Simulation summary

Fe (space group Fm-3m, No. 225); DFT (LDA) (remark: doubtful); elastic stiffness c44 282.2 GPa; Poisson's ratio from the Hill-averaged bulk and shear moduli 0.259; longitudinal sound velocity v_l (polycrystalline) 8.031 km s⁻¹; transverse elastic wave velocity in the polycrystal 4.581 km s⁻¹; Debye temperature Θ_D from the average sound velocity 711.9 K [measured: Fe (Im-3m): Poisson's ratio 0.291 (treated as isotropic solid), longitudinal speed of sound 5950 m/s (polycrystal, electrolytic), transverse speed of sound 3.224 km/s (293 K); Fe (phase not stated): Debye temperature 467 K (calorimetric, approximate high-temperature limit)]
GaInCd4O6 (space group P2/m, No. 10); DFT-PBE; density of states within about 0.4 eV of the Fermi energy 0.173 states/eV per atom
half-Heusler PtYSb; DFT-PBEsol; hole effective mass (harmonic mean over directions) 0.095 m_0
Co9S8 (space group Fm-3m, No. 225); DFT-r2SCAN; length of lattice vector a 9.716 Å; mass per unit volume 5.699 g/cm3; mean nearest-neighbour distance 2.127 Å; shortest Co–neighbor distance in the first coordination shell 2.079 Å; longest Co–neighbour distance in the first coordination sphere 2.457 Å [measured: a = 9.928 Å (cubic, Co-rich limit), density 5.34 g/cm³ (pentlandite, X-ray cell)]
PtRu7 (space group Im-3m, No. 229); DFT-PBE (remark: doubtful); density of states within about 0.2 eV of the Fermi energy 1.619 states/eV per atom
ZnTe (space group P63mc), -0.75% uniaxial strain along [11-20]; HSE06@PBE; calculated bandgap 2.2 eV [measured: unstrained ZnTe (F-43m): band gap 2.26 eV]
C, 2D form, in-plane uniaxial ε = +4.8%, ⊥ shortest lattice translation; SCAN; VBM depth below vacuum 4.4 eV
SnSi5 (space group P3m1, No. 156); GFN1-xTB (tight binding); Hill-averaged shear modulus G_H 36.77 GPa; Young's modulus (Voigt–Reuss–Hill average) 94.92 GPa; elastic stiffness c11 128.1 GPa; elastic stiffness c12 49.82 GPa; elastic stiffness c13 43.12 GPa; elastic stiffness c33 152.8 GPa
PtNiGeSi (space group Pmn21); revTPSS; density of states within about 0.2 eV of the Fermi energy 0.258 states/eV per atom
Cu (space group I4/mmm, No. 139); DFT (LDA); atomic volume 11 Å3/atom [measured: Cu (Fm-3m): volume 11.60 Å³/atom (diffraction)]
Sb2SSeTe (space group R3m, No. 160), -1.5% biaxial strain parallel to (0001); PET-MAD-S 1.6+D3(BJ) (machine-learned potential) (remark: without LO-TO splitting); highest optical phonon frequency at Γ 215 cm⁻¹
MgZnGeSb2 (space group P-6m2), at 1.5 GPa; DFT-r2SCAN; atomic volume 26 Å3/atom
Sc4AlN5 (space group I4/mmm), at 2.5 GPa; DFT (LDA); calculated bandgap 0.0 eV
MoWO6 (space group P42_12, No. 90); DFT-PBE; calculated bandgap 0.5 eV
Hf2SnS3Se3, sheet, +3% biaxial strain in its plane; DFT-r2SCAN; mean nearest-neighbour distance 2.617 Å; thickness between the outermost atoms 3.181 Å; shortest Hf–neighbor distance in the first coordination shell 2.552 Å; longest Hf–neighbour distance in the first coordination sphere 2.708 Å
SiO2 (space group Cc, No. 9), -4.5% [100] uniaxial strain, lateral dimensions fixed; DFT-r2SCAN (remark: doubtful); hole effective mass (harmonic mean over directions) 2.305 m_0